## CsOsTeO6 (P4122)
r2SCAN+rVV10 results
ΔE_f: -1.38 eV atom⁻¹

## tetragonal iron hemiboride
r²SCAN results
site magnetic moment (max.): 2.45 μ_B
magnetization: 1.97 T
abs(P(E_F)): 58 %
FM stabilisation energy against the most favourable competing order: 164 meV per magnetic atom
experimental value: ordered moment 1.9 μB (tetragonal CuAl2-type, for Fe), saturation magnetisation 1.596 T (tetragonal, 293 K)